{"compound": "LiCu3TiSe4", "space_group": "P-43m", "method": "DFT-PBEsol", "enthalpy of formation [eV/atom]": -0.70}
{"compound": "orthorhombic MoCu", "space_group": "Pmma, orthorhombic", "method": "DFT (r2SCAN)", "crystallographic density Dx [g/cm³]": 9.695, "mean nearest-neighbour distance [angstrom]": 2.603, "length of lattice vector a [angstrom]": 4.367, "lattice parameter b [angstrom]": 2.628, "c-axis lattice parameter [angstrom]": 4.760, "average Cu-site bond length (12 nearest neighbors) [angstrom]": 2.681}
{"compound": "orthorhombic La2OSe2", "space_group": "Ibam, orthorhombic", "method": "DFT (LDA)", "remark": "without LO-TO splitting", "top zone-centre optical mode [cm⁻¹]": 460}
{"compound": "monoclinic ZnCdGa4O8", "space_group": "C2/m, monoclinic", "system": "+2.4% shear strain between [001] and [010]", "method": "GW (G₀W₀@PBEsol)", "calculated band-gap energy [eV]": 2.54}
{"compound": "tetragonal In2GaP2Sb", "space_group": "I-4m2, tetragonal", "system": "at 1 GPa", "method": "hybrid DFT (HSE06)", "calculated minimum direct band gap [eV]": 0.869}
{"compound": "CrGa2", "space_group": "P6/mmm", "method": "HISS", "lowest optical phonon frequency at Γ (imaginary shown as negative) [cm⁻¹]": 43.73}
{"compound": "hexagonal W3Ta2C5", "space_group": "P-6m2, hexagonal", "method": "optB86b-vdW", "mean density of states in a window of roughly ±0.2 eV centred on EF [states/eV per atom]": 0.433}
{"compound": "orthorhombic Al6PAs5", "space_group": "C222, orthorhombic", "system": "-0.75% biaxial strain in the (001) plane", "method": "OFR2", "strain-induced change in total energy [meV per atom]": 1.026, "avg. in-plane stress (+ = tension) [GPa]": -0.895}
{"compound": "Cs3YNb2O8", "space_group": "P-3m1", "method": "DFT (r2SCAN)", "highest Γ-point phonon frequency of the simulation cell [cm⁻¹]": 878.0}
{"compound": "RbCsNa2SeS", "space_group": "Imm2", "method": "DFT-PBEsol", "me* [m_e]": 0.25}
{"compound": "orthorhombic Sc2GaP", "space_group": "Cmcm, orthorhombic", "system": "-0.5% biaxial strain in the (001) plane", "method": "DFT-PBEsol", "remark": "without LO-TO splitting", "top zone-centre optical mode [cm⁻¹]": 384}
{"compound": "tetragonal Al3N2As", "space_group": "I-4m2, tetragonal", "method": "hybrid DFT (HSE06)", "remark": "doubtful", "calculated minimum direct band gap [eV]": 0.834}
{"compound": "HgHfPd", "space_group": "P4/nmm", "system": "on the lattice of MgHfPd", "method": "DFT-PBEsol", "mean density of states in a window of roughly ±0.2 eV centred on EF [states/eV per atom]": 0.504}
{"compound": "tetragonal MgZr2Rh", "space_group": "P4mm, tetragonal", "system": "at 6 GPa", "method": "hybrid DFT (HSE06)", "calculated band-gap energy [eV]": 0.00}
{"compound": "cubic MgTiIrGa", "space_group": "F-43m, cubic", "method": "DFT-PBEsol", "bulk modulus K [GPa]": 162}
{"compound": "trigonal K3LuBi2O8", "space_group": "P-3m1, trigonal", "method": "DD-r2SCANH", "calculated minimum direct band gap [eV]": 4.195}
{"compound": "rhombohedral MgGeN2", "space_group": "R-3m, rhombohedral", "system": "-3% biaxial strain in the (10-10) plane", "method": "WC", "calculated minimum direct band gap [eV]": 3.147, "measured": "MgGeN2 (Pna21): band gap = 4.28 eV (film, optical transmittance)"}
{"compound": "ScZrTi2Sb2", "space_group": "I4mm", "method": "hybrid DFT (HSE06)", "bulk modulus K [GPa]": 114}
{"compound": "HfTi3Si2C6", "space_group": "P3m1", "method": "PET-OMat-S (machine-learned potential)", "enthalpy of formation [eV/atom]": -0.11}
{"compound": "orthorhombic ZrMo3C2N2", "space_group": "Pmmm, orthorhombic", "method": "DFT (r2SCAN)", "volume [Å³ per atom]": 10.7}
{"compound": "tetragonal Nb2NiSi2", "space_group": "P4/mbm, tetragonal", "method": "r2SCAN-L", "enthalpy of formation [eV/atom]": -0.49}
{"compound": "RbScTe2", "space_group": "P63/mmc", "method": "MACE-MPA-0 (machine-learned potential)", "enthalpy of formation [eV/atom]": -1.27}
{"compound": "monoclinic AlBiS2", "space_group": "C2/c, monoclinic", "method": "DFT-PBEsol", "enthalpy of formation [eV/atom]": -0.82}
{"compound": "alpha-VIr", "space_group": "Cmmm", "system": "+2.4% uniaxial strain along [010]", "method": "DFT (r2SCAN)", "first-shell Ir bond distance (max.) [angstrom]": 3.005, "average transverse strain [%]": -0.763}
{"compound": "orthorhombic K2CuI", "space_group": "Cmcm, orthorhombic", "method": "hybrid DFT (HSE06)", "volume [Å³ per atom]": 41.7}
{"compound": "tetragonal MoIr2Cu", "space_group": "I4/mmm, tetragonal", "method": "DFT-PBEsol", "lowest optical phonon frequency at Γ (imaginary shown as negative) [cm⁻¹]": 141.9, "phonon contribution to the basal-plane electrical resistivity at room temperature [uOhm cm]": 14.49, "ρph(300 K) along c [uOhm cm]": 11.26, "electron-phonon coupling constant λ": 0.347, "conduction-electron mean free path at room temperature [nm]": 7.434}
{"compound": "orthorhombic Sr3SnSe4", "space_group": "Cmmm, orthorhombic", "method": "DFT (LDA)", "me* [m_e]": 0.28}
{"compound": "ScInN2", "space_group": "I41/amd", "system": "-0.75% biaxial strain in the (001) plane", "method": "DFT-PBEsol", "volume [Å³ per atom]": 11.8}
{"compound": "tetragonal K2SrSnTe4", "space_group": "I-42m, tetragonal", "method": "hybrid DFT (HSE06)", "volume [Å³ per atom]": 37.4}
{"compound": "cubic MgZrIrAl", "space_group": "F-43m, cubic", "method": "DFT (LDA)", "lowest optical phonon frequency at Γ (imaginary shown as negative) [cm⁻¹]": 154.5, "mean electronic dielectric constant ε∞": 19.33, "isotropically averaged refractive index n(λ → ∞)": 4.397, "signed birefringence (nε − nω)": 0.000}
{"compound": "tetragonal MgPt4PdSb", "space_group": "P4/mmm, tetragonal", "method": "DFT-PBEsol", "second-order elastic constant C33 [GPa]": 248.1, "second-order elastic constant C44 [GPa]": 82.56, "ν_VRH": 0.331, "polycrystalline P-wave velocity [km s⁻¹]": 4.370, "polycrystalline shear wave velocity [km s⁻¹]": 2.198, "Debye temperature from elastic wave velocities [K]": 287.4}
{"compound": "CdBeSSe", "space_group": "P3m1", "method": "DFT (LDA)", "calculated band-gap energy [eV]": 0.68}